Calculated properties

LDA run on InAl2NP2 (space group P3m1, trigonal) (remark: doubtful: it includes the strain energy of another functional's geometry) finished: formation enthalpy = -0.45 eV/atom
r2SCAN+D3(BJ) run on Ge3SSe5 (space group P31m, trigonal) finished: G_H = 23.15 GPa, Young's modulus E in the Hill approximation = 57.84 GPa, single-crystal elastic constant C11 = 140.0 GPa, single-crystal elastic constant C12 = 39.74 GPa, single-crystal elastic constant C13 = 12.38 GPa
GGA-PBEsol run on LiCoN (space group Pmn21) finished: mass density = 4.779 g/cc, mean nearest-neighbour distance = 1.868 Å, unit-cell parameter a = 2.760 Å, cell length b = 4.775 Å, lattice parameter c = 4.212 Å, mean distance between the cobalt site and the 3 closest atoms = 1.820 Å
SevenNet-0 (machine-learned potential) run on Pd8AgAu (space group P2/m, monoclinic) finished: lowest Γ-point phonon frequency excluding acoustic modes (imaginary reported as negative) = 41.92 cm⁻¹
GGA-PBEsol run on OsGaO4 (space group P21/c, monoclinic), under biaxial strain of +1% in the (100) plane, other dimensions fixed finished: DOS near E_F (about ±0.4 eV) = 0.567 states/eV per atom, E(ε) − E(0) = 3.130 meV/atom, average in-plane normal stress (+ tensile, − compressive) = 5.116 GPa
r²SCAN run on β1-Cu3Al, +1% [111] uniaxial strain finished: volume per atom = 12.2 Å^3/atom
B3LYP run on anatase TiO2 (space group I41/amd), -2% biaxial strain in the (001) plane finished: theoretical minimum direct energy gap = 4.506 eV; vs expt.: unstrained TiO2 (anatase, I41/amd): smallest direct gap 3.98 eV (experiment quoted from earlier work)
r²SCAN run on Sn5Ge10Pb (space group P3m1, trigonal), biaxially strained by +2% in the (0001) plane (remark: doubtful) finished: E(ε) − E(0) = 7.540 meV/atom
TASK run on MgAg2GeTe4 (space group I-42m, tetragonal) finished: theoretical minimum direct energy gap = 0.820 eV
PET-OMat-S (machine-learned potential) run on Fe10CoPd (space group C2/m, monoclinic) finished: volume per atom = 12.0 Å^3/atom
PET-MAD-S 1.6+D3(BJ) (machine-learned potential) run on MgBe3SeTe3 (space group R3m, rhombohedral) (remark: without LO-TO splitting) finished: highest phonon wavenumber at q = 0 (without LO–TO splitting) = 526 cm⁻¹
GGA-PBEsol run on EuHCl (space group P4/nmm) finished: volume per atom = 17.3 Å^3/atom
MACE-MPA-0 (machine-learned potential) run on TiMoNiSi3 (space group Amm2, orthorhombic) finished: bulk modulus = 106 GPa
r²SCAN run on FeCoAl (space group P3m1, trigonal) finished: DOS near E_F (about ±0.2 eV) = 0.755 states/eV per atom, spin polarization ratio near the Fermi energy = -37.97 %, largest local magnetic moment (spin contribution) = 2.725 μB
MACE-MPA-0 (machine-learned potential) run on Fe2Co3Sn (space group P-3m1) finished: volume per atom = 12.7 Å^3/atom
WC run on BaF2 (space group P4/nmm), -1.5% uniaxial strain along [110] finished: theoretical VBM–CBM gap = 6.43 eV; vs expt.: unstrained BaF2 (Fm-3m): band gap 10.5 eV
r²SCAN run on B11 TiAu (space group P4/nmm, tetragonal) finished: unit-cell parameter a = 3.327 Å, lattice parameter c = 6.091 Å, mass density = 12.06 g/cc, mean nearest-neighbour distance = 2.722 Å, minimum distance from Au to its nearest neighbors = 2.722 Å, d_max from Au to its first coordination shell = 3.327 Å; vs expt.: a = 3.33 Å (TiCu type (B11), room-temperature phase)
MACE-MPA-0 (machine-learned potential) run on Pd3Si (space group Pm-3m, cubic) finished: bulk modulus = 185 GPa
r²SCAN run on D03 Fe3Ge (remark: doubtful) finished: volume per atom = 11.9 Å^3/atom; vs expt.: Fe3Ge (P63/mmc): volume 12.21 Å³/atom (diffraction)
r2SCANh run on Hf2Zr2S5Se3 (space group Pm, monoclinic), +4.5% shear deformation between [100] and [010] finished: theoretical VBM–CBM gap = 1.18 eV
optPBE-vdW run on FeV2S6 (space group C2/m), +2% uniaxial strain along [010] finished: DOS near E_F (about ±0.2 eV) = 0.401 states/eV per atom
rVV10 run on C19H15NO6S4 (space group P-1), at 0.5 GPa (remark: doubtful) finished: unit-cell parameter a = 8.407 Å; vs expt.: C19H15NO6S4 (P-1): a = 8.796, b = 9.291, c = 13.986 Å (single crystal, 300 K, single-crystal X-ray diffraction, on the paper's own axes)
HISS run on C34H44 (space group P-1, triclinic) finished: theoretical VBM–CBM gap = 2.34 eV
PET-OMat-S (machine-learned potential) run on A15 wolfram, -1% [110] uniaxial strain finished: E(ε) − E(0) = 1.482 meV/atom, σ (uniaxial, tension positive) = -2.933 GPa
PBEsol+SOC run on FeCo2Ga (space group Fm-3m), at 4.5 GPa finished: DOS near E_F (about ±0.2 eV) = 0.321 states/eV per atom, largest local magnetic moment (spin contribution) = 2.713 μB, largest single-atom μ_orb (magnitude) = 0.051 μB
PET-OMat-S (machine-learned potential) run on YSc2In2N5 (space group I4/mmm, tetragonal) (remark: without LO-TO splitting) finished: highest phonon wavenumber at q = 0 (without LO–TO splitting) = 592 cm⁻¹
r²SCAN run on Pd6SiC2 (space group P-6, hexagonal) finished: DOS near E_F (about ±0.2 eV) = 0.292 states/eV per atom
GGA-PBEsol run on Zr4NO (space group I41md, tetragonal), -1% [001] uniaxial strain (remark: doubtful: the average over energy may be far from the value at the Fermi level itself, and can even change the other way) finished: DOS near E_F (about ±0.4 eV) = 0.493 states/eV per atom
HSE run on MoRh3Al2 (space group P4/mmm, tetragonal), +0.75% [001] uniaxial strain finished: volume per atom = 13.5 Å^3/atom
rev-vdW-DF2 run on Ge2SnSe2Te2 (space group C2/m, monoclinic) finished: mass density = 5.903 g/cc, mean nearest-neighbour distance = 2.668 Å, unit-cell parameter a = 12.26 Å, cell length b = 3.917 Å, lattice parameter c = 8.789 Å, interaxial angle β in the conventional cell = 115.4 degrees
MACE-MPA-0 (machine-learned potential) run on K2Li4SbAs (space group Pmm2), +2.25% biaxial strain in the (001) plane, other dimensions held finished: E(ε) − E(0) = 4.711 meV/atom, average in-plane normal stress (+ tensile, − compressive) = 1.246 GPa
BLYP run on LaPd3Ni2 (space group P6/mmm, hexagonal) (remark: doubtful: it includes the strain energy of another functional's geometry) finished: formation enthalpy = -0.42 eV/atom